DFT results

monoclinic CrVO₃(OH) in Pm was studied in r2SCAN+U+rVV10, where its ρ_calc equals 4.52 g/cm^3 and its signed distance to the hull of all other phases (positive above) equals 18 meV/atom.
orthorhombic nickel tungstate in Cmcm was studied in r2SCAN+U, where its calculated smallest valence-to-conduction band separation at the same k-point equals 4.09 eV. Experiment gives NiWO4 (P2/c) a smallest direct gap of 3.0 eV (nanostructure, UV-Vis-NIR absorbance).